DFT results

Nb3Mo3RuIr (space group Pmm2) was studied in DFT-HSE06, where its calculated band gap equals 0.00 eV.
Within WC, Ca$_{2}$SnSb$_{2}$ (space group Immm) is found to have a calculated band gap of 0.00 eV.
Within DFT (LDA), Al$_{2}$NP (space group Pmn2$_{1}$) (biaxial ε$_{∥}$ = -1.5%, (001) plane) is found to have a calculated band gap of 0.21 eV.
ZrAuIn (space group P63/mmc) was studied in MS0, where its calculated band gap equals 0.00 eV.
When unstrained CdAl2S4 (tetragonal, I-4) is measured, the band gap is 4.2 eV (approximate). CdAl2S4 (space group R-3m) (on the lattice of MgAl2S4) was studied in GW (G0W0@r2SCAN), where its calculated band gap equals 2.72 eV.
Within DFT-HSE06, cubic perovskite barium metasilicate is found to have a calculated band gap of 3.32 eV.
Measurements on unstrained HfSiO4 (amorphous) find a band gap of 6.0 eV. HfSiO$_{4}$ (hafnium orthosilicate) (space group Pnc2) (keeping the SiGeO$_{4}$ lattice) was studied in DD-PBE0, where its calculated band gap equals 7.35 eV.
Within DFT-HSE06, Si$_{7}$Ge$_{5}$P$_{16}$ (space group P1) is found to have a calculated band gap of 1.23 eV.
Within GW (G0W0@HSE06), Li$_{2}$HOCl (space group P4mm) is found to have a calculated band gap of 8.93 eV.
Within DFT-HSE06, Ge4RuP4 (space group P1) (-3% biaxial strain in the (001) plane) is found to have a calculated band gap of 1.86 eV.
Experiment gives AgIO3 (Pca21) a band gap of 3.4 eV (approximate value). Within DFT-r2SCAN, AgIO$_{3}$ (silver(I) iodate) (space group R3m) is found to have a calculated band gap of 2.22 eV.
Sn4SSeTe2 (space group #6) was studied in DFT-HSE06, where its calculated band gap equals 0.66 eV.
Ga3Al2N3P2 (space group R3m) (on the lattice of Ga3Al2N3As2) was studied in DFT-HSE06, where its calculated band gap equals 0.00 eV.
CsBiSTe (space group R3m) was studied in DD-PBE0, where its calculated band gap equals 1.92 eV.
Within DFT-HSE06, CaRhO6Cl (space group P312) is found to have a calculated band gap of 2.46 eV.
In the lab, unstrained Co2MnGa (L2_1 full Heusler, Fm-3m) shows a band gap of 0 eV (metallic, no gap). Within WC, Heusler Co$_{2}$MnGa (biaxial ε$_{∥}$ = +1%, (111) plane) is found to have a calculated band gap of 0.00 eV.